In the lab, Cr3Ga (Pm-3n) shows a volume of 12.58 Å³/atom (diffraction). According to HSE06, Cr3Ga in Fm-3m has a mean atomic volume of 15 Å³/atom.
According to HSE06, Ni4Ti in I4/m has a mean atomic volume of 11 Å³/atom.
At the r2SCAN level, YCd2AsO6 in R3 shows a mean atomic volume of 12 Å³/atom.
At the r2SCAN level, CsK2ScP2O8 in P-3m1 (+2.4% uniaxial strain along [11-20], other dimensions held) (remark: without LO-TO splitting) shows a highest phonon wavenumber at q = 0 (without LO–TO splitting) of 1152 cm-1.
At the LDA level, AlAtTe in P-1 shows a mean atomic volume of 36 Å³/atom.
According to TASK, GePb4S3Se2 in I4mm (on the lattice of Pb4SnS3Se2) has a theoretical band-gap energy of 1.4 eV.
According to SOGGA, Hf2ZrSnSe6S2 in C2 (remark: doubtful: it includes the strain energy of another functional's geometry) has a ΔE_f of -1.1 eV atom⁻¹.
According to BLYP, H6Mg2Ru in Fm-3m has a mean atomic volume of 8 Å³/atom.
At the PBEsol level, Ca2S3Y in P-3m1 (+3% uniaxial strain along [0001]) shows a mean atomic volume of 22 Å³/atom.
According to MACE-MPA-0 (machine-learned potential), Al2TaV in P4/mmm has an isotropic shear modulus μ (Hill approximation) of 41.89 GPa, a Young's modulus (Voigt–Reuss–Hill average) of 116.2 GPa, a C11 of 299.8 GPa, a C12 of 86.05 GPa, a C13 of 141.2 GPa and a C33 of 206.8 GPa.
At the SevenNet-l3i5 (machine-learned potential) level, Cs2F5Zn in P4/mmm shows an isotropic shear modulus μ (Hill approximation) of 8.14 GPa, a Young's modulus (Voigt–Reuss–Hill average) of 21.26 GPa, a C11 of 31.35 GPa, a C12 of 5.89 GPa, a C13 of 10.54 GPa and a C33 of 54.43 GPa.
At the r2SCAN+rVV10 level, Ag3LaPt2 in P6/mmm shows a density of states within about 0.2 eV of the Fermi energy of 0.251 states/eV per atom.